First-principles data

When intermetallic BaPdAl2Sn (P4/nmm) is calculated with r²SCAN+rVV10, the ΔH_f is -0.52 eV/atom.
We ran r²SCAN+rVV10 on As1 I3 (R-3) and found that its ΔH_f is -0.20 eV/atom. Experimentally, it has a formation enthalpy of -58 kJ/mol, or -0.15 eV/atom (298 K).
We ran DFT-r2SCAN on the manganese rhodium arsenide Mn3Rh4As (Im-3m) and found that its mass density is 9.67 g/cc, its decomposition energy (negative if stable) is 25 meV atom⁻¹, its cohesive energy is 4.76 eV/atom and its DOS(E_F) is 0.28 per eV per atom.
When Co1 Ni1 O6 Te2 (P2_1) is calculated with r²SCAN+U, the net spin moment is 0.10 Bohr magnetons per atom.
We ran DFT-r2SCAN on intermetallic BaZnBi2 (Imm2) and found that its computed band gap is 0.00 eV. In experiments on BaZnBi2 (I4/mmm), the band gap is 0 eV (a metal, no gap).
We ran DFT-r2SCAN on Fe5Si3 (R-3m) and found that its mass density is 7.24 g/cc, its decomposition energy (negative if stable) is 10 meV atom⁻¹, its cohesive energy is 4.90 eV/atom and its DOS(E_F) is 0.15 per eV per atom. Measurements on Fe5Si3 (Mn5Si3 type, P63/mcm) find a density of 6.46 g/cm³.
When the calcium platinum oxide CaPt2O4 (I4_1/a) is calculated with DFT-r2SCAN, the ΔH_f is -1.42 eV/atom.
We ran DFT-HSE06 on the sodium gold sulfide Na3AuS2 (R-3c) and found that its ΔH_f is -0.99 eV/atom.